Calculated properties

CO2 (C2221) by vdW-DF-cx => theoretical smallest direct gap 6.777 eV
rubidium cadmium bromide RbCdBr3 (Pm-3m) by WC => theoretical smallest direct gap 1.124 eV
ordered Mg0.5Zn0.5O (P-4m2), ε_biax = -2% in the (001) plane by SCAN => theoretical smallest direct gap 2.473 eV; vs experimental value: Mg0.5Zn0.5O (alloy, P63mc): band gap = 4.5 eV (film)
SrAlSiH (P3m1), using the SrAlGeH cell parameters by HSE06@PBE => theoretical smallest direct gap 1.677 eV